DFT results

DFT-r2SCAN predicts that Fe$_5$Si [P4/mmm] has a lattice constant a of 2.952 Å, a lattice constant c of 7.936 Å, a density of 7.377 g/cm³, a mean distance to the nearest neighbour of 2.460 Å and a shortest distance between two atoms of 2.429 Å. DFT-r2SCAN predicts that a Sb atom occupying a Te lattice site ($\mathrm{Sb_{Te}}$) (site 5 of 7) in Hg$_3$Mg$_2$Te$_7$Zn$_2$ [Cm] (x_Sb = 7.14%) has a lattice constant a of 19.86 Å, a lattice constant b of 4.482 Å, a lattice constant c of 11.12 Å, a mean distance from the doped site to its 4 nearest neighbours of 2.712 Å and a change in volume per atom of -0.228 %. r2SCAN+D3(BJ) predicts that Al$_3$Ga$_5$SSe$_7$ [P3m1] has a lattice constant a of 3.728 Å and a lattice constant c of 32.25 Å. r2SCAN+rVV10 gives a Bi atom occupying a Ge lattice site ($\mathrm{Bi_{Ge}}$) in GeS$_3$Tl$_2$ [P-1] (1 of 6 replaced) a lattice constant a of 6.918 Å, a lattice constant b of 6.620 Å, a lattice constant c of 8.395 Å, a mean distance from the doped site to its 4 nearest neighbours of 2.638 Å and a change in volume per atom of 1.877 %. DFT-r2SCAN predicts that a Pb atom occupying a Fe lattice site ($\mathrm{Pb_{Fe}}$) in full-Heusler Co$_2$FeSi (1 of 8 replaced) has a lattice constant a of 5.663 Å, a mean distance from the doped site to its 8 nearest neighbours of 2.551 Å and a change in volume per atom of 3.539 %. DFT-r2SCAN predicts that Sr2LaFe3O9 [P-3m1] has a lattice constant a of 5.449 Å, a lattice constant c of 6.668 Å, a density of 6.060 g/cm³, a mean distance to the nearest neighbour of 2.080 Å and a mean distance from Sr to its 12 nearest neighbours of 2.735 Å. DFT-PBEsol gives Sc substituting for Ba (site 2 of 2) in 6H-BaFeO3 [P63/mmc] (1 in 6) a lattice constant a of 5.511 Å, a lattice constant c of 13.61 Å and a change in volume per atom of -1.931 %. DFT-r2SCAN gives HgTe [P3$_2$21] a lattice constant a of 4.675 Å and a lattice constant c of 10.39 Å. DFT-r2SCAN gives a S atom occupying a Se lattice site ($\mathrm{S_{Se}}$) in Ir$_2$Se$_4$Zn [I4$_1$/amd] (1 of 16 replaced) a lattice constant a of 7.407 Å, a lattice constant c of 10.48 Å, a mean distance from the doped site to its 4 nearest neighbours of 2.411 Å and a change in volume per atom of -0.920 %. DFT-r2SCAN predicts that a vanadium atom occupying a Nb lattice site in Nb$_3$Ru [Pm-3n] (1 of 24 replaced) has a lattice constant a of 5.128 Å, a mean distance from the doped site to its 14 nearest neighbours of 2.952 Å and a change in volume per atom of -0.845 %. DFT-r2SCAN predicts that an In atom occupying a Ge lattice site ($\mathrm{In_{Ge}}$) in GeHfO$_4$ [I4$_1$/amd] (1 of 8 replaced) has a lattice constant a of 6.680 Å, a lattice constant c of 6.359 Å, a mean distance from the doped site to its 4 nearest neighbours of 1.982 Å and a change in volume per atom of 1.907 %. rVV10 gives Ga8Te3Se3S2 [Cm] a lattice constant a of 33.45 Å, a lattice constant b of 3.930 Å and a lattice constant c of 6.760 Å. DFT-r2SCAN gives a Ge atom occupying a Ga lattice site ($\mathrm{Ge_{Ga}}$) (site 5 of 6) in AlGa$_6$N$_7$ [R3m] (x_Ge = 5.56%) a lattice constant a of 3.175 Å, a lattice constant c of 54.47 Å, a mean distance from the doped site to its 4 nearest neighbours of 1.901 Å and a change in volume per atom of 0.793 %. DFT-r2SCAN predicts that Ba$_2$O$_6$ScTa [P4/mmm] has a lattice constant a of 4.108 Å and a lattice constant c of 8.335 Å. DFT-r2SCAN gives a Cd atom occupying a Mg lattice site ($\mathrm{Cd_{Mg}}$) in BiHfMg [I4/mmm] (x_Cd = 25%) a lattice constant a of 4.424 Å, a lattice constant c of 14.96 Å, a mean distance from the doped site to its 9 nearest neighbours of 3.108 Å and a change in volume per atom of 0.974 %. DFT-r2SCAN gives NSnY$_2$ [P6$_3$/mmc] a lattice constant a of 3.547 Å, a lattice constant c of 15.27 Å, a density of 6.199 g/cm³, a mean distance to the nearest neighbour of 2.633 Å and a shortest distance between two atoms of 2.433 Å. DFT-r2SCAN gives Sb substituting for In (4-fold site) in tetragonal InTe [I4/mcm] (1 in 16) (remark: doubtful: two programs disagree under PBEsol) a lattice constant a of 8.587 Å, a lattice constant c of 7.268 Å and a change in volume per atom of 0.329 %. r2SCAN+rVV10 gives a Fe atom occupying a Sb lattice site ($\mathrm{Fe_{Sb}}$) (site 2 of 4) in Sb$_4$Te$_3$ [R-3m] (1 of 32 replaced) a lattice constant a of 4.280 Å, a lattice constant c of 84.16 Å, a mean distance from the doped site to its 6 nearest neighbours of 2.866 Å and a change in volume per atom of -1.414 %. DFT-r2SCAN gives NiSn$_2$ [Fm-3m] a lattice constant a of 6.231 Å, a density of 8.130 g/cm³, a mean distance to the nearest neighbour of 2.698 Å and a mean distance from Sn to its 4 nearest neighbours of 2.698 Å. DFT-r2SCAN gives BiIn$_2$Ni$_6$Sb [P-6m2] a lattice constant a of 4.203 Å and a lattice constant c of 10.32 Å. DFT-HSE06 predicts that a Mo atom occupying a Ga lattice site ($\mathrm{Mo_{Ga}}$) (site 1 of 2) in monoclinic Ga$_2$Se$_3$ (1 of 12 replaced) has a lattice constant a of 6.770 Å, a lattice constant b of 11.89 Å, a lattice constant c of 6.746 Å, a mean distance from the doped site to its 4 nearest neighbours of 2.437 Å and a change in volume per atom of 0.850 %. DFT-PBEsol gives hexagonal-diamond Ge a lattice constant a of 4.002 Å and a lattice constant c of 6.598 Å. When Ge (P63/mmc) is measured, a = 3.986, c = 6.577 Å (nanostructure, synchrotron X-ray diffraction). DFT-PBEsol gives GaIn$_7$Te$_8$ [C2] a lattice constant a of 10.86 Å, a lattice constant b of 8.314 Å and a lattice constant c of 10.86 Å. DFT-r2SCAN gives a Ge atom occupying a Si lattice site ($\mathrm{Ge_{Si}}$) (site 1 of 2) in O$_2$Si [Ibam] (1 of 18 replaced) a lattice constant a of 4.856 Å, a lattice constant b of 10.81 Å, a lattice constant c of 8.955 Å, a mean distance from the doped site to its 4 nearest neighbours of 1.720 Å and a change in volume per atom of 0.831 %.